First-principles data

Crystal & Space group & System & Functional & Remark & Volume [Å³/atom] & observed \\
\hline
zincblende BeS & F$\bar{4}$3m, #216 & ε$_{biax}$ = -0.75% in the (111) plane & optPBE-vdW & - & 14.5 & - \\
InGa$_4$As$_3$Bi$_2$ & R3m, #160 & - & PBEsol & - & 27.3 & - \\
ThCr$_2$Ge$_2$ & I4/mmm, #139 & under 7.5 GPa & MACE-MPA-0 (machine-learned potential) & - & 17.2 & - \\
Zr3In2S6 & C2/m & -0.75% biaxial strain in the (010) plane & r²SCAN & - & 23.6 & - \\
K$_2$TiBr$_4$I$_2$ & C2/m, #12 & - & r²SCAN & - & 34.9 & - \\
CdSn$_3$O$_4$ & I4mm, #107 & under 8 GPa & LDA & - & 14.3 & - \\
Zr4PtIn3 & P4/mmm & - & r²SCAN & - & 21.0 & - \\
Ta$_2$Co$_7$ & C2/m, #12 & - & HSE06 & doubtful & 12.9 & - \\
YTaBi2O8 & Cmm2 & - & SevenNet-0 (machine-learned potential) & - & 14.7 & - \\
MgAl$_2$B$_6$ & P6/mmm, #191 & - & SCAN & - & 8.7 & - \\
O & P4$_2$/mnm, #136 & - & rev-vdW-DF2 & - & 17.7 & - \\
Mn$_3$NbCd$_8$ & P3m1, #156 & under 10 GPa & MACE-MPA-0 (machine-learned potential) & - & 18.5 & - \\
ZrTi$_6$Sn$_4$ & R$\bar{3}$m, #166 & ε$_{biax}$ = -1% in the (0001) plane & r²SCAN & - & 19.0 & - \\
Zr$_4$GaB & P4/mcc, #124 & under 10 GPa & optPBE-vdW & - & 17.2 & - \\
Fe$_3$Pt$_2$PdNi$_6$ & Pmm2, #25 & - & EAM (force field) & - & 11.9 & - \\
cotunnite-type MgH$_2$ & - & - & r²SCAN & - & 8.1 & MgH2 (P42/mnm): volume = 10.27 Å³/atom (diffraction) \\